First-principles data

Ru5NiAl6 (space group Cmmm); GGA-PBEsol; DOS near EF (about ±0.4 eV) 0.613 states/eV per atom
Sr3NiN3 (space group Cmcm); GGA-PBEsol; DOS near EF (about ±0.4 eV) 0.663 states/eV per atom
CSe2 (space group P-3m1); optB88-vdW; DOS near EF (about ±0.4 eV) 0.651 states/eV per atom; energy relative to the P42/mnm phase 632.1 meV per atom
Ba3Sr3Zn2CdGa3 (space group Imm2); AM05; DOS near EF (about ±0.4 eV) 0.704 states/eV per atom
InSnBi (space group Pnma), +1% (010) biaxial strain; revTPSS; DOS near EF (about ±0.4 eV) 0.547 states/eV per atom
P (space group Immm), at 4 GPa; HSE06+D3(BJ); DOS near EF (about ±0.4 eV) 0.191 states/eV per atom
Ag2Sb2MnSe6 (space group C2/m); GGA-PBEsol; DOS near EF (about ±0.4 eV) 0.336 states/eV per atom; spin polarization around the Fermi energy 43.88 %; largest atomic spin magnetic moment 3.418 μ_B
ordered Sr1.5Ca1.5Si5 (space group C2); GGA-PBEsol; DOS near EF (about ±0.4 eV) 0.346 states/eV per atom
SnGeGa4Se8 (space group R3m), cell parameters taken from SnGeIn4Se8; AM05; DOS near EF (about ±0.4 eV) 0.380 states/eV per atom
LaFe3O4 (space group Pm-3n), on the lattice of LaAg3O4; GGA-PBEsol; DOS near EF (about ±0.4 eV) 0.834 states/eV per atom; spin polarization around the Fermi energy -73.62 %; largest atomic spin magnetic moment 3.352 μ_B
TiNbRh6Pb4 (space group Cmmm); r²SCAN; DOS near EF (about ±0.4 eV) 0.705 states/eV per atom
Ba6Mo3O14 (space group P3); GGA-PBEsol; DOS near EF (about ±0.4 eV) 0.521 states/eV per atom; spin polarization around the Fermi energy 42.38 %; largest atomic spin magnetic moment 0.583 μ_B
Al3Sb2As (space group Cmcm), uniaxial strain ε = +2.4% along [001]; vdW-DF-cx; DOS near EF (about ±0.4 eV) 0.361 states/eV per atom
TiCoNiAl (space group F-43m); GGA-PBEsol; DOS near EF (about ±0.4 eV) 0.834 states/eV per atom; spin polarization around the Fermi energy -4.14 %
Ag10Au2In3Bi (space group Pmmm); GGA-PBEsol; DOS near EF (about ±0.4 eV) 0.311 states/eV per atom
Pt5NiAs (space group P4/mmm); r2SCAN+rVV10; DOS near EF (about ±0.4 eV) 0.826 states/eV per atom; largest atomic spin magnetic moment 1.173 μ_B
Mn3Rh (space group P-4m2); r²SCAN; DOS near EF (about ±0.4 eV) 0.589 states/eV per atom; largest atomic spin magnetic moment 3.866 μ_B [expt.: Mn3Rh (Pm-3m): ordered moment = 3.6 μB (for Mn, 77 K, neutron powder diffraction)]
SnCd5SeTe5 (space group Pm), cell parameters taken from SnGe5SeTe5; r²SCAN; DOS near EF (about ±0.4 eV) 0.190 states/eV per atom
Cu4In3Bi (space group C2/m); GGA-PBEsol; DOS near EF (about ±0.4 eV) 0.380 states/eV per atom; highest Γ-point phonon frequency of the simulation cell 232.6 cm-1
C20H16Br4FeS8Se8 (space group P-1); optB88-vdW; DOS near EF (about ±0.4 eV) 0.124 states/eV per atom; spin polarization around the Fermi energy -43.13 %; largest atomic spin magnetic moment 3.568 μ_B
La4Bi3Te (space group P2/c); DFT-LDA; DOS near EF (about ±0.4 eV) 0.323 states/eV per atom
FeCo2Ni9 (space group P4/mmm), external pressure of 8 GPa; HSE (remark: doubtful: the cells may be in different spin or electronic states, so their differences needn't come from the stated change); DOS near EF (about ±0.4 eV) 0.261 states/eV per atom; spin polarization around the Fermi energy -17.77 %; largest atomic spin magnetic moment 3.396 μ_B
Ta3Nb4Co6 (space group R-3m), +1.5% biaxial strain in the (0001) plane; r²SCAN; DOS near EF (about ±0.4 eV) 0.975 states/eV per atom; strain energy 7.294 meV per atom; ⟨σ∥⟩ (tension positive) 5.739 GPa
CaRuCuSi2 (space group C2); AM05; DOS near EF (about ±0.4 eV) 0.470 states/eV per atom
MnPtCuAl (space group F-43m), spins tetrahedral; GGA-PBEsol; DOS near EF (about ±0.4 eV) 0.513 states/eV per atom; largest atomic spin magnetic moment 3.483 μ_B
Mo2TiVO8 (space group Cmmm); HSE (remark: not the ground state); DOS near EF (about ±0.4 eV) 0.120 states/eV per atom; spin polarization around the Fermi energy 41.65 %; largest atomic spin magnetic moment 1.537 μ_B
Ta5Ga6 (space group Cmmm); r²SCAN; DOS near EF (about ±0.4 eV) 0.410 states/eV per atom
Mg4TeSeS10 (space group P-1), external pressure of 3 GPa; r²SCAN; DOS near EF (about ±0.4 eV) 0.187 states/eV per atom
HfCo8 (space group I4/mmm), ferromagnetic (001) sheets with alternating magnetization; TM; DOS near EF (about ±0.4 eV) 2.029 states/eV per atom; largest atomic spin magnetic moment 0.000 μ_B
Pt3O4 (space group Pm-3n); LAK; DOS near EF (about ±0.4 eV) 0.613 states/eV per atom
PdCu6Al7 (space group P2/m); DFT-LDA; DOS near EF (about ±0.4 eV) 0.241 states/eV per atom
Sc4Ru3Pd (space group I4/mmm); HSE; DOS near EF (about ±0.4 eV) 0.361 states/eV per atom